Calculated properties

Crystal & Space group & Theory & Highest mode slope [cm-1/GPa] & Highest mode Gruneisen parameter & Least Gruneisen parameter of modes from 50 cm-1 & Bulk modulus [GPa] & measured \\
\hline
orthorhombic Sn₂CaTe₃ & Immm & r2SCAN+rVV10 & 8.7 & 2.22 & -0.2 & 45 & - \\
orthorhombic CuBa₂O₃ & Immm & DFT-r2SCAN & 6.1 & 1.22 & 0.87 & 91 & - \\
orthorhombic PdZnMgO₄ & Imma & DFT-r2SCAN & 5.5 & 1.33 & -0.43 & 159 & - \\
orthorhombic In₃Ba₇O₂ & Cmmm & DFT-r2SCAN & 12.5 & 1.64 & 0.8 & 33 & - \\
monoclinic RuNiSe₄ & P2₁/c & DFT-r2SCAN & 3.5 & 1.42 & 0.7 & 105 & - \\
monoclinic SiAs & C2/m & r2SCAN+rVV10 & 4.3 & 0.19 & -0.7 & 23 & - \\
hexagonal Sn₃GaZr₅ & P6₃/mcm & DFT-r2SCAN & 3.0 & 1.40 & 0.6 & 114 & - \\
LaPtSbO6 & P312 & DFT-r2SCAN & 5.2 & 1.11 & -0.5 & 145 & - \\
hexagonal Nb₄CrS₈ & P6₃/mmc & DFT-r2SCAN & 4.3 & 0.85 & 0.3 & 80 & - \\
sphene (TiCaSiO₅) & C2/c & DFT-r2SCAN & 5.8 & 0.77 & -2.1 & 132 & bulk modulus = 131.4 GPa (titanite A2/a, isothermal, high-pressure A2/a phase, fit to data above 3.6 GPa, K' fixed at 4, high-pressure X-ray diffraction) \\
3R-TaS2 & R3m & r2SCAN+rVV10 & 5.0 & 0.47 & 0.18 & 38 & - \\
hexagonal Ta₇GdO₁₉ & P6̄c2 & DFT-r2SCAN & 4.6 & 0.93 & -2.0 & 202 & - \\
2H-MoSe₂ & - & r2SCAN+rVV10 & 2.5 & 0.23 & 0.16 & 34 & bulk modulus = 45.7 GPa (2H, high-pressure X-ray diffraction) \\
YIrO4 & P21/c & DFT-r2SCAN & 4.4 & 1.04 & -0.8 & 169 & - \\
tetragonal HgAg₂SiSe₄ & I4̄2m & r2SCAN+rVV10 & 7.9 & 1.11 & 0.3 & 58 & - \\
orthorhombic Sr₂Si₅N₈ & Pmn2₁ & DFT-r2SCAN & 5.8 & 0.84 & -0.17 & 169 & - \\
rocksalt BiLu & - & r2SCAN+rVV10 & 4.0 & 2.10 & 2.1 & 63 & - \\
Heusler Ni2NbGa & Fm-3m & DFT-r2SCAN & 2.1 & 2.08 & 2.08 & 202 & - \\
hexagonal Sn₃Pd₂NiLa₃ & P6̄2m & DFT-r2SCAN & 4.4 & 2.12 & 1.4 & 87 & - \\
monoclinic Cr₃RbO₈ & C2/m & r2SCAN+U & 3.1 & 0.07 & -0.02 & 25 & - \\
rhombohedral ZrMgO₃ & R3c & DFT-r2SCAN & 3.3 & 0.71 & 0.71 & 160 & - \\
orthorhombic ZnSr₂S₃ & Pnma & DFT-r2SCAN & 5.4 & 0.86 & 0.8 & 52 & - \\
WMo3 & R-3m & DFT-r2SCAN & 2.1 & 2.19 & 0.93 & 284 & - \\
BaSe & Pm-3m & r2SCAN+rVV10 & 6.4 & 3.30 & 3.3 & 45 & BaSe (Fm-3m): bulk modulus = 43.4 GPa \\